{"formula": "Ra8HfTi7O24", "sg": "I4mm", "xc": "r2SCAN meta-GGA", "V/N [A^3/atom]": 14.0}
{"formula": "scheelite LaNbO4", "experiment": "LaNbO4 (C2/c): volume = 13.95 Å³/atom (diffraction)", "xc": "r2SCAN meta-GGA", "V/N [A^3/atom]": 14.2}
{"formula": "BaBi2O6", "sg": "P-31m", "xc": "r2SCAN meta-GGA", "V/N [A^3/atom]": 17.5}
{"formula": "FeCoGa2", "sg": "P4/mmm", "xc": "OFR2", "V/N [A^3/atom]": 11.5}
{"formula": "HoCoC", "sg": "P42/mmc", "xc": "r2SCAN meta-GGA", "V/N [A^3/atom]": 14.9}
{"formula": "RhCu2Zn5", "sg": "I4/mmm", "xc": "r²SCAN+rVV10", "V/N [A^3/atom]": 12.8}
{"formula": "IrAl31Sb8As24", "sg": "Cm", "case": "spin-unpolarized", "xc": "r²SCAN+rVV10", "V/N [A^3/atom]": 24.2}
{"formula": "MgHg2Te3", "sg": "Cc", "xc": "HSE06+D3", "V/N [A^3/atom]": 32.9}